{"compound": "LiInSeTe", "space_group": "R3m", "method": "SG4", "atomic volume [A^3/atom]": 29}
{"compound": "Nb2CN", "space_group": "Pmmn", "method": "DFT (LDA)", "atomic volume [A^3/atom]": 11}
{"compound": "CaHfO3", "space_group": "Cmcm", "method": "DFT-PBEsol", "atomic volume [A^3/atom]": 12}
{"compound": "BaCaIrAgN", "space_group": "Imma", "system": "under biaxial strain of -1% in the (001) plane", "method": "DFT-r2SCAN", "atomic volume [A^3/atom]": 22}
{"compound": "NaPVO4", "space_group": "I-4", "method": "DFT-r2SCAN", "atomic volume [A^3/atom]": 14}
{"compound": "CuRh3", "space_group": "I4/mmm", "method": "optPBE-vdW", "atomic volume [A^3/atom]": 14}
{"compound": "ZrMnZn4", "space_group": "F-43m", "method": "MACE-MPA-0 (machine-learned potential)", "atomic volume [A^3/atom]": 16}
{"compound": "Pd3Cu", "space_group": "I4/mmm", "method": "DFT-HSE06", "atomic volume [A^3/atom]": 14}
{"compound": "L21 ScCu2In", "system": "under biaxial strain of -2% in the (001) plane", "experiment": "unstrained ScCu2In (Fm-3m): volume = 16.09 Å³/atom (diffraction)", "method": "r2SCAN+D3(BJ)-ATM+SOC", "atomic volume [A^3/atom]": 16}
{"compound": "SnSiGe2", "space_group": "P3m1", "system": "at 1.5 GPa", "method": "DFT-r2SCAN", "atomic volume [A^3/atom]": 24}
{"compound": "fluorite ceria", "system": "under biaxial strain of +2% in the (001) plane", "experiment": "unstrained CeO2 (Fm-3m): volume = 13.19 Å³/atom (295 K, diffraction)", "method": "PET-OMat-S+D3(BJ) (machine-learned potential)", "atomic volume [A^3/atom]": 14}
{"compound": "BaSrZn2SiSn", "space_group": "P3m1", "method": "DFT (LDA)", "atomic volume [A^3/atom]": 26}
{"compound": "TiCuAl2", "space_group": "P4/mmm", "method": "PET-OMat-S (machine-learned potential)", "atomic volume [A^3/atom]": 15}
{"compound": "ZnCd2HgSe4", "space_group": "Cm", "method": "Stillinger-Weber (force field)", "atomic volume [A^3/atom]": 26}
{"compound": "ZnHfN2", "space_group": "I4_1/amd", "method": "PET-OMAD-S (machine-learned potential)", "atomic volume [A^3/atom]": 11}
{"compound": "WPt5", "space_group": "P2/m", "method": "DFT-PBEsol", "atomic volume [A^3/atom]": 15}